DFT results

Within PBEsol, a (100)-oriented surface of HfZrO4 (space group I-4m2, #119) (film thickness 8.0 Å) is found to have an ionization potential (IP) of 6.78 eV.
The (111) surface of Mg3Sc (space group Pm-3m) (10.3 Å film) was studied in WC, where its computed energy gap equals 0.00 eV.
Within WC, the (100) surface of WMoGe2Si2 (space group C2/m) (16.0 Å film) (remark: doubtful: it includes the strain energy of another functional's geometry) is found to have a surface energy per unit area of 2.06 J m⁻².
tungsten diphosphide (WP2) (space group Cmc2_1, #36) was studied in revPBE (remark: doubtful: it includes the strain energy of another functional's geometry), where its enthalpy of formation equals -0.33 eV per atom.
Within PBE, a (101)-oriented surface of In2Ni (space group I4/mcm, #140) (film thickness 8.4 Å) (remark: doubtful) is found to have a near-Fermi-level density of states (DOS, window half-width ≈ 0.2 eV) of 0.556 states/eV per atom.
The (001) surface of Ta2NbGe6 (space group C222) (6.8 Å film) was studied in r²SCAN, where its workfunction equals 4.42 eV.
PtSnZr2S8 (space group C2/m, #12) was studied in GLLB-SC, where its direction-averaged hole mass m_h (harmonic mean) equals 0.571 m0.
Within r²SCAN, a (11-20)-oriented surface of B3As2Sb (space group P3m1, #156) (film thickness 7.0 Å) is found to have a mean NN distance of 2.066 Å, a distance between the top and bottom atomic planes of the slab of 6.113 Å and a shortest interatomic contact of 2.005 Å.
A (110)-oriented surface of TiHf2C3 (space group I4/mmm, #139) (film thickness 11.3 Å) was studied in vdW-DF-cx, where its near-Fermi-level density of states (DOS, window half-width ≈ 0.2 eV) equals 0.153 states/eV per atom.
Within PBEsol, a (11-20)-oriented surface of CdSrF4 (space group R-3m, #166) (film thickness 4.0 Å) is found to have an ionization potential (IP) of 7.15 eV.
Experimentally, Pd (Fm-3m) has a volume of 14.75 Å³/atom (diffraction). Within PBEsol, dhcp palladium (space group P6_3/mmc, #194) is found to have a volume of 14.6 Å³ per atom.
In the lab, AlAs (zincblende, F-43m) shows an electron affinity of 3.5 eV (298 K). A (110)-oriented surface of aluminium arsenide (AlAs) (film thickness 6.1 Å) was studied in HSEsol, where its EA equals 4.96 eV.
BiGaO3 (space group R32) was studied in PBE, where its density equals 8.098 g/cm3, its mean NN distance equals 2.108 Å, its unit-cell edge length a equals 5.628 Å, its c-axis length equals 14.65 Å and its average distance from Ga to its 6 nearest neighbors equals 2.083 Å.
Experiment gives Bi2MnTe4 (R-3m) an ordered moment of 4.04 μB (for Mn, 10 K, neutron powder diffraction). Within LDA (VWN), Bi2MnTe4 (space group R-3m, #166) is found to have a maximum local spin moment of 4.236 μB.
Within PBE, cadmium germanium nitride (CdGeN2) (space group R3m, #160) is found to have a unit-cell edge length a of 3.345 Å, a c-axis length of 17.41 Å, a density of 6.290 g/cm3, a mean NN distance of 1.947 Å and a shortest interatomic contact of 1.773 Å.
A (010)-oriented surface of wurtzite-derived magnesium germanium nitride (film thickness 16.6 Å) was studied in PBEsol, where its surface energy per unit area equals 1.80 J m⁻².
C54-titanium disilicide was studied in RPBE, where its near-Fermi-level density of states (DOS, window half-width ≈ 0.2 eV) equals 0.371 states/eV per atom.
In experiments on CdS (P63mc), the ionisation energy is 7.21 eV. A (11-20)-oriented surface of hexagonal cadmium monosulfide (film thickness 8.3 Å) was studied in PBE, where its ionization potential (IP) equals 6.18 eV.
Within PBE+D3(BJ), In2SSe (space group Cm, #8) is found to have an average distance from S to its 3 nearest neighbors of 2.546 Å.
ZnNa6Se4 (space group P6_3mc, #186) was studied in r²SCAN, where its volume equals 24.1 Å³ per atom.
Neodymium at the cerium position (Nd_Ce) in cerium hexaboride (CeB6) (space group Pm-3m, #221) (substituted fraction x = 1/4) was studied in MACE-MPA-0 (machine-learned potential), where its substitution energy equals 0.34 eV.
A (001)-oriented surface of Al5Ag (space group P2/m, #10) (film thickness 20.8 Å) was studied in LDA (remark: doubtful), where its near-Fermi-level density of states (DOS, window half-width ≈ 0.2 eV) equals 0.361 states/eV per atom.
Within PBE+D4, a (110)-oriented surface of rock salt lutetium monoselenide (space group Fm-3m, #225) (film thickness 8.0 Å) (remark: doubtful: it includes the strain energy of another functional's geometry) is found to have a surface energy per unit area of 1.05 J m⁻².
When CrLaGe3 (P63/mmc) is measured, the ordered moment is 1.22 μB (for Cr, by neutron diffraction). Within r²SCAN, CrLaGe3 (space group P6_3/mmc, #194) is found to have a near-Fermi-level density of states (DOS, window half-width ≈ 0.4 eV) of 0.367 states/eV per atom, a degree of spin polarisation around E_F of 20.15 % and a maximum local spin moment of 2.823 μB.